{"compound": "ordered Ta0.25Nb0.75N", "space_group": "C2", "system": "under +2.25% shear between [100] and [001]", "method": "GGA-PBE", "remark": "doubtful: the k-points may have missed a band edge, or a crossing of bands", "average electron effective mass [mₑ]": 0.51}
{"compound": "Ga2InN3", "space_group": "Cm", "system": "biaxially strained by +1% in the (100) plane", "method": "SevenNet-0 (machine-learned potential)", "average volume per atom [Å^3/atom]": 13.2}
{"compound": "Ni", "space_group": "Fm-3m", "method": "GGA-PBEsol", "average nearest-neighbor distance ⟨dNN⟩ [Å]": 2.449, "a-axis lattice constant [Å]": 3.464, "mean distance d_avg of the 12 nearest atoms from the Ni site [Å]": 2.449, "experiment": "a = 3.524 Å (fcc)"}
{"compound": "FeO6Sr2Ti", "space_group": "Fm-3m", "method": "GGA-PBEsol", "formation energy from the elements [eV atom⁻¹]": -2.68}
{"compound": "high quartz (silicon dioxide)", "method": "PBE+D3", "formation energy from the elements [eV atom⁻¹]": -2.68, "experiment": "SiO2 (quartz α): formation enthalpy = -910.9 kJ/mol, or -3.1468 eV/atom"}
{"compound": "rutile hafnium dioxide", "method": "GGA-PBE", "remark": "without LO-TO splitting", "highest phonon wavenumber at q = 0 (without LO–TO splitting) [cm⁻¹]": 778, "experiment": "HfO2 (monoclinic, P21/c): highest zone-centre phonon = 774 cm⁻¹ (highest Raman-active mode, Raman spectroscopy)"}
{"compound": "FeGa2Ge2Mo", "space_group": "P-4m2", "system": "-1.6% [100] uniaxial strain", "method": "DFT-LDA", "D(E) averaged from about 0.2 eV below to about 0.2 eV above EF [states/eV per atom]": 0.776, "spin polarization near EF [%]": -11.44, "maximum local spin moment [μB]": 1.469, "E_strained − E_unstrained [meV atom⁻¹]": 0.855, "tension-positive uniaxial stress [GPa]": -1.248}
{"compound": "BaO6SrTa2", "space_group": "Amm2", "system": "pressurized to 4 GPa", "method": "PET-OMat-S (machine-learned potential)", "average volume per atom [Å^3/atom]": 13.4}
{"compound": "wurtzite gallium(III) arsenide", "method": "GGA-PBEsol", "GH [GPa]": 42.77, "modulus of elasticity (Hill average) [GPa]": 106.5, "C11 [GPa]": 132.9, "C12 [GPa]": 45.27, "C13 [GPa]": 29.13, "experiment": "GaAs (F-43m): shear modulus = 47 GPa (polycrystal, 298 K), Young's modulus = 116 GPa"}
{"compound": "HfSi3C2Ge2", "space_group": "R3m", "method": "PET-OMat-S (machine-learned potential)", "bulk modulus B0 [GPa]": 117}
{"compound": "CrTiS4", "space_group": "Cmmm", "method": "GGA-PBE", "average volume per atom [Å^3/atom]": 18.6}
{"compound": "GeNi3PtSi3", "space_group": "Pm", "system": "-1.2% [010] uniaxial strain", "method": "GGA-PBEsol", "D(E) averaged from about 0.2 eV below to about 0.2 eV above EF [states/eV per atom]": 0.315, "E_strained − E_unstrained [meV atom⁻¹]": 0.758, "tension-positive uniaxial stress [GPa]": -1.296}
{"compound": "GaMnPt", "space_group": "P6_3/mmc", "system": "biaxially strained by -1.6% in the (0001) plane", "method": "DFT-LDA", "a-axis lattice constant [Å]": 4.191, "unit-cell edge length c [Å]": 5.321, "ρ_calc [g/cm3]": 13.12, "average nearest-neighbor distance ⟨dNN⟩ [Å]": 2.500, "shortest Mn–neighbor distance in the first coordination shell [Å]": 2.661, "maximum first-shell bond length around manganese [Å]": 2.761, "experiment": "unstrained GaMnPt (P63/mmc): a = 4.334, c = 5.583 Å (single crystal, 300 K, single-crystal X-ray diffraction)"}
{"compound": "NbWMo2Se8", "space_group": "P3m1", "system": "-2% biaxial strain in the (0001) plane", "method": "PBE+D3(BJ)", "D(E) averaged from about 0.4 eV below to about 0.4 eV above EF [states/eV per atom]": 0.240, "E_strained − E_unstrained [meV atom⁻¹]": 11.63, "average in-plane stress (tensile positive) [GPa]": -4.636}
{"compound": "BInP2", "space_group": "P3m1", "method": "MACE-MPA-0 (machine-learned potential)", "C44 [GPa]": 21.80, "isotropic Poisson ratio (VRH)": 0.350, "calculated Vickers hardness (empirical relation) [GPa]": 3.540, "polycrystalline longitudinal sound velocity [km s⁻¹]": 4.886, "vt (polycrystal) [km s⁻¹]": 2.347, "θD from elastic constants [K]": 298.1}
{"compound": "AuGaNI", "space_group": "R3m", "method": "rev-vdW-DF2", "D(E) averaged from about 0.2 eV below to about 0.2 eV above EF [states/eV per atom]": 0.338, "mean carrier speed at the Fermi energy [10⁵ m/s]": 6.074}
{"compound": "GaInO6Sc2", "space_group": "P-3m1", "method": "SevenNet-l3i5 (machine-learned potential)", "average volume per atom [Å^3/atom]": 12.6}
{"compound": "lithiophilite (LMP)", "system": "biaxially strained by -1.2% in the (001) plane", "method": "PET-OMat-S (machine-learned potential)", "average volume per atom [Å^3/atom]": 11.0, "experiment": "unstrained LiMnPO4 (Pnma): volume = 10.81 Å³/atom (diffraction)"}
{"compound": "HfSiO4", "space_group": "P2", "method": "r2SCAN meta-GGA", "theoretical min. direct gap [eV]": 5.274}
{"compound": "Ge2O7SnZn", "space_group": "C2", "method": "r2SCAN meta-GGA", "ρ_calc [g/cm3]": 5.427, "average nearest-neighbor distance ⟨dNN⟩ [Å]": 1.796, "a-axis lattice constant [Å]": 6.647, "cell length b [Å]": 8.505, "unit-cell edge length c [Å]": 4.933, "conventional unit cell angle β [°]": 104.4}
{"compound": "epsilon-Ag3Sn", "space_group": "Pmmn", "system": "+1.6% [001] uniaxial strain", "method": "GGA-PBE", "maximum first-shell bond length around tin [Å]": 3.066, "strain averaged over the two transverse directions [%]": -0.670}
{"compound": "4H-silicon carbide", "system": "biaxially strained by +2% in the (0001) plane", "method": "WC", "remark": "doubtful: the result may have an error that comes from the set-up or the analysis", "average electron effective mass [mₑ]": 0.34, "experiment": "unstrained SiC (4H, P63mc): electron mass = 0.4 m_e (per valley with 3 valleys, used for Richardson constant on (0001))"}
{"compound": "F5Ge2O", "space_group": "C2/m", "method": "SevenNet-l3i5 (machine-learned potential)", "GH [GPa]": 31.21, "modulus of elasticity (Hill average) [GPa]": 81.88, "isotropic Poisson ratio (VRH)": 0.312, "polycrystalline longitudinal sound velocity [km s⁻¹]": 5.068, "vt (polycrystal) [km s⁻¹]": 2.650, "θD from elastic constants [K]": 385.8}
{"compound": "Mo3N4Ti", "space_group": "P-6m2", "system": "+0.8% [11-20] uniaxial strain", "method": "MACE-MPA-0 (machine-learned potential)", "E_strained − E_unstrained [meV atom⁻¹]": 0.911, "tension-positive uniaxial stress [GPa]": 3.677}
{"compound": "half-Heusler BiNiSc", "method": "GW (G0W0@PBE)", "theoretical VBM–CBM gap [eV]": 0.50}
{"compound": "Sn2GeSe6", "space_group": "P-31m", "method": "DFT-LDA", "remark": "without LO-TO splitting", "highest phonon wavenumber at q = 0 (without LO–TO splitting) [cm⁻¹]": 262}
{"compound": "Pb6S7Sn", "space_group": "R-3", "system": "-1% [11-20] uniaxial strain", "method": "GGA-PBE", "theoretical min. direct gap [eV]": 0.385}
{"compound": "Br6PbTi", "system": "two-dimensional crystal, uniaxial strain of +3.2% parallel to the shortest primitive vector", "method": "HSE06 hybrid DFT", "VBM depth below vacuum [eV]": 7.18}
{"compound": "CoO7RuSr3", "space_group": "I4mm", "method": "PBE+U", "net spin moment [μ_B/atom]": 0.00}
{"compound": "ordered Cd0.5Hg0.5Se", "space_group": "P-4m2", "method": "Stillinger-Weber (force field)", "lowest optical-branch frequency at the BZ center (negative for an imaginary mode) [cm⁻¹]": 82.31}
{"compound": "As2PTlZn3", "space_group": "P-6m2", "system": "biaxially strained by +1% in the (0001) plane", "method": "GGA-PBEsol", "average volume per atom [Å^3/atom]": 21.3}
{"compound": "ordered Cd0.5Zn0.5I2", "system": "two-dimensional crystal", "method": "PBEsol+D3(BJ)", "E_vac − E_CBM [eV]": 3.66}